Computed values

* tetragonal BaTiO3 in P4mm: RPA@r2SCAN ΔE relative to Amm2 4.07 meV atom⁻¹
* Mg2CdZnO4 in P3m1: GW (G0W0 from r2SCAN) calculated minimum vertical band gap 2.312 eV
* Hf2PdSi2 in C2/m: r2SCAN meta-GGA Debye temperature from elastic constants 375.9 K
* NaSbO3 in Cmcm: r2SCAN meta-GGA heat of formation -1.80 eV atom⁻¹
* Cd2GeSe4 in Ama2: r2SCAN meta-GGA volume per atom 28.1 Å3/atom
* PbSbF5 in Cc: r2SCAN+rVV10 electron effective mass 1.29 m_0
* HfFe4Al8 in I4/mmm, at 7.5 GPa: DFT (PBEsol) relative volume variation -4.541 %
* FeCo2In in P4/mmm: MACE-MPA-0 (machine-learned potential) volume per atom 13.5 Å3/atom [observed: FeCo2In (Fm-3m): volume 11.67 Å³/atom (diffraction)]
* FeNi9Zn2 in P4/mmm: PBEsol+DMFT maximum long-time d-shell magnetic moment in the paramagnetic phase 2.369 μ_B, largest instantaneous d-shell magnetic moment 2.649 μ_B
* NbPd6Cu in Amm2: HSE06 hybrid DFT calculated band gap 0.00 eV
* orthorhombic TiPd martensite: WC near-Fermi-level density of states (DOS, window half-width ≈ 0.2 eV) 1.183 states/eV per atom, avg. Fermi velocity vF 2.935 10⁵ m/s
* Zr3CrSi4C8 in P1: DFT (PBEsol) near-Fermi-level density of states (DOS, window half-width ≈ 0.4 eV) 0.318 states/eV per atom, spin polarization P close to the Fermi level 11.43 %, largest local magnetic moment (spin contribution) 0.423 μ_B
* FeNi7 in P-6m2: DFT (PBEsol) heat of formation -0.02 eV atom⁻¹
* CaGe3Te4 in Pm: GW (G0W0 from r2SCAN) calculated band gap 0.79 eV
* BaCdIrZn6 in P3m1: HISS calculated band gap 0.00 eV
* Rh5Ag3 in Pmm2: revTPSS near-Fermi-level density of states (DOS, window half-width ≈ 0.2 eV) 1.414 states/eV per atom